First-principles data

When a neutral Ni vacancy in Hf2NiSi2 (C2/m) (30-atom cell, from the pure elements) is calculated with r2SCAN+rVV10 (remark: doubtful: it includes the strain energy of another functional's geometry), the defect formation energy is 2.03 eV.

We ran DFT-r2SCAN on a neutral gold-site vacancy (VAu) in Cs4AuBr3 (Cmmm, No. 65) (32-atom cell, from the pure elements) and found that its defect formation energy is 0.75 eV.

When substitutional tin on the phosphorus site (SnP) in MgZnSi2P4 (I-4, No. 82) (1 in 16) is calculated with DFT (LDA) (remark: doubtful), the net spin moment of the cell is 0.256 μB and the largest spin moment on one atom is 0.126 μB.

We ran MS-PBEl on Sr3Zn6Ga3PbGe2 (Fmm2, No. 42) (remark: doubtful: it includes the strain energy of another functional's geometry) and found that its energy of formation is -0.36 eV/atom.

We ran HSE06+D3 on a sheet of TiP2O6F2 (P-3) (2 layers) and found that its calculated band gap is 4.88 eV.

When a (1 0 0)-oriented surface of CaPdBN (P4/nmm, No. 129) (13.1 Å film) is calculated with DFT-HSE06, the calculated band gap is 0.31 eV.

We ran r2SCAN+rVV10 on the (10-10) surface of IrNi (R-3m) (4.6 Å film) and found that its density of states within about 0.2 eV of the Fermi level is 1.739 states/eV per atom.

When a (1 1 0)-oriented surface of RhCoAl2 (Fm-3m, No. 225) (8.2 Å film) is calculated with DFT-HSE06, the density of states within about 0.2 eV of the Fermi level is 0.301 states/eV per atom.

When substitutional calcium on the lanthanum site (CaLa) in SrLaCu2Sb2 (P-3m1, No. 164) (1 in 4) is calculated with PET-MAD-S 1.6 (machine-learned potential), the substitution energy is 0.33 eV.

We ran r2SCAN+rVV10 on Pd substituting for Pb in rock-salt PbSe (Fm-3m) (1 in 16) (remark: doubtful: the moment doesn't fit the electron count, so bands are partly filled on this k-mesh) and found that its net spin moment of the cell is 1.25 μB and its largest spin moment on one atom is 0.682 μB.

We ran DFT-HSE06 on the (11-20) surface of Nb4AlGeC2 (P-6m2) (6.3 Å film) and found that its work function is 3.75 eV.

When Co2CuAl3 (P4/mmm, No. 123) is calculated with DFT-PBEsol, the volume is 11.8 Å³/atom.

When a (1 0 0)-oriented surface of Nb2S (P4/nmm, No. 129) (8.3 Å film) is calculated with MVS, the density of states within about 0.2 eV of the Fermi level is 0.568 states/eV per atom.

When triclinic CuWO4 (P-1) is calculated with DFT-HSE06 (remark: not the ground state; doubtful), the calculated widest gap near the Fermi level is 2.919 eV. When it is measured, the band gap is 2.3 eV.

When Mg3VRh4 (P4/mmm, No. 123) is calculated with DFT-PBEsol, the transverse speed of sound in a polycrystal is 2.872 km/s and the elastic Debye temperature is 394.1 K.

When Mg4IrRh3 (R-3m, No. 166) is calculated with DFT-r2SCAN, the lattice constant a is 4.371 Å and the lattice constant c is 21.41 Å.

We ran LDA (VWN) on Zr2Sn3Se10 (C2/m, No. 12) and found that its calculated band gap is 0.46 eV.

When HgIn2PbCl4 (C2/m) is calculated with DFT-r2SCAN, the hole mass (harmonic mean over directions) is 0.654 m_e.

When a neutral tellurium-site vacancy (VTe) (site 1 of 4) in YSb4Te7 (P-3m1, No. 164) (36-atom cell) is calculated with optB88-vdW, the density of states within about 0.4 eV of the Fermi level is 0.319 states/eV per atom.

We ran DFT-PBEsol on K3InF4 (R3m) and found that its elastic Debye temperature is 228.7 K.

We ran rVV10 on a 2D form of YPSe4 (P-1, No. 2) (2 layers) (remark: doubtful) and found that its hole mass (harmonic mean over directions) is 0.992 m_e.

When a (11-20)-oriented surface of TiV3C2P2 (P3m1, No. 156) (4.6 Å film) is calculated with DFT-HSE06, the density of states within about 0.2 eV of the Fermi level is 0.355 states/eV per atom.

We ran DFT (LDA) on substitutional gold on the platinum site (AuPt) in SrMg2PtSi (I4mm, No. 107) (1 in 5) (remark: doubtful: it includes the strain energy of another functional's geometry) and found that its substitution energy is 0.41 eV.

We ran DFT-r2SCAN on ordered InP0.75Sb0.25 (Amm2, No. 38) and found that its lattice constant a is 4.290 Å, its lattice constant b is 17.14 Å and its lattice constant c is 12.12 Å.

When substitutional tantalum on the niobium site (TaNb) (site 2 of 2) in Ti5Nb3CN7 (Cm, No. 8) (1 in 6) is calculated with DFT-r2SCAN, the lattice constant a is 6.085 Å, the lattice constant b is 8.646 Å, the lattice constant c is 6.109 Å, the mean distance from the doped site to its 6 nearest neighbours is 2.159 Å and the change in volume per atom is -0.068 %.

We ran DFT-HSE06 on a neutral nitrogen-site vacancy (VN) (next to 4 Al) in GaAl2N3 (P31m, No. 157) (36-atom cell) and found that its calculated widest gap near the Fermi level is 3.704 eV and its calculated gap between filled and empty levels is 0.000 eV. Experimentally, GaAl2N3 (alloy, P63mc) has a band gap of 4.87 eV (film, optical transmittance and reflectance).

We ran WC on a (1 1 0)-oriented surface of Zr2Pt2AlBi (I-42d, No. 122) (11.2 Å film) (remark: doubtful: it includes the strain energy of another functional's geometry) and found that its surface energy is 1.75 J/m2.

We ran DFT (LDA) on Ta2W2Se7Te (Pm, No. 6) and found that its density of states within about 0.4 eV of the Fermi level is 0.495 states/eV per atom.

When Ag2Al2Se3S (C2, No. 5) is calculated with DFT-r2SCAN, the mean electron mass is 0.19 m_e.

When the (100) surface of Ba2CdAsBi (Cmc21) (4.7 Å film) is calculated with PBEsol+D3(BJ), the ionization energy is 2.46 eV.

When MgAg4Al2 (R-3m, No. 166) is calculated with DFT-HSE06, the density of states within about 0.2 eV of the Fermi level is 0.231 states/eV per atom.

When a (11-20)-oriented surface of TlCdSbCl6 (P312, No. 149) (3.4 Å film) is calculated with SCAN, the electron affinity is 4.36 eV.